chromium sulfur bromide (CrSBr) in Pmmn, #59, spins antiparallel between neighbouring (010) planes | LDA+U | largest spin moment on one atom: 2.844 μB [experiment: CrSBr (orthorhombic FeOCl-type, Pmmn): ordered moment 3.09 μB (for Cr, 1.8 K, neutron powder diffraction)]
LaMn2F8 in I-42m | PBE+U | largest spin moment on one atom: 4.330 μB